Simulation summary

Q: What does PBE+D3(BJ) give for ordered Mo0.5W0.5STe in P-6m2 (under biaxial strain of -0.75% in the (0001) plane)?
A: The lowest optical phonon at the zone centre (negative if imaginary) is 29.98 cm⁻¹.

Q: What does PET-OMat-S (machine-learned potential) give for CoCu4 in R-3m (remark: without LO-TO splitting)?
A: The highest zone-center phonon frequency is 257 cm⁻¹.

Task: estimate the DFT-LDA result for AuGaTe2 in P3m1 (under biaxial strain of -2% in the (0001) plane).
Answer: volume 28.8 Å³ per atom

Task: estimate the DFT (PBEsol) result for VTaO4 in P-4m2 (at p = 3 GPa).
Answer: volume 9.7 Å³ per atom

Q: What does PET-OMat-S (machine-learned potential) give for rock-salt lead(II) selenide?
A: The volume is 30.0 Å³ per atom.
Measurements on PbSe (Fm-3m) find a volume of 28.45 Å³/atom (120 K, diffraction).

Q: What does DFT (PBEsol) give for RuIr in R-3m (at the lattice parameters of RuNi)?
A: The resistivity times mean free path, ρλ (in the basal plane) is 3.466 10⁻¹⁶ Ω m² and the resistivity times mean free path, ρλ (along c) is 4.014 10⁻¹⁶ Ω m².

Q: What does optB88-vdW give for W2VN3 in P-6?
A: The density of states within about 0.2 eV of the Fermi level is 0.763 states/eV per atom.

Task: estimate the DFT (PBE) result for LiNi in Pm-3m.
Answer: volume 11.2 Å³ per atom

Task: estimate the HSE06 hybrid DFT result for SnC3O8 in C2.
Answer: calculated band gap 4.84 eV

Q: What does PET-OMAD-S (machine-learned potential) give for Zn3SeTe2 in P3m1 (remark: without LO-TO splitting)?
A: The highest zone-center phonon frequency is 214 cm⁻¹.

Task: estimate the r2SCAN meta-GGA result for TiNiTl in P-62m (remark: doubtful).
Answer: volume 16.2 Å³ per atom

Task: estimate the DFT (PBEsol) result for TaOTe in Pmn21.
Answer: density of states within about 0.2 eV of the Fermi level 0.603 states/eV per atom

Task: estimate the DFT (PBEsol) result for HfGe4SiN8 in C2/m (under uniaxial strain of -1.5% in the [001] direction).
Answer: lattice constant a 10.23 Å, lattice constant b 5.876 Å, lattice constant c 5.821 Å, density 7.038 g/cm³, mean distance to the nearest neighbour 1.923 Å and shortest distance from N to its first shell of neighbours 1.857 Å

Q: What does SevenNet-l3i5 (machine-learned potential) give for Cr4ZnSiC2 in P-6m2?
A: The lowest optical phonon at the zone centre (negative if imaginary) is 58.29 cm⁻¹.

Task: estimate the RPBE result for cubic perovskite BZO (under biaxial strain of -3% in the (001) plane) (remark: doubtful).
Answer: hole mass (harmonic mean over directions) 1.311 m_e

Task: estimate the DFT (PBE) result for AgCuAl in Imm2 (under uniaxial strain of +2% in the [001] direction).
Answer: lattice constant a 3.135 Å, lattice constant b 3.135 Å, lattice constant c 9.061 Å, density 7.398 g/cm³, mean distance to the nearest neighbour 2.620 Å and shortest distance from Cu to its first shell of neighbours 2.556 Å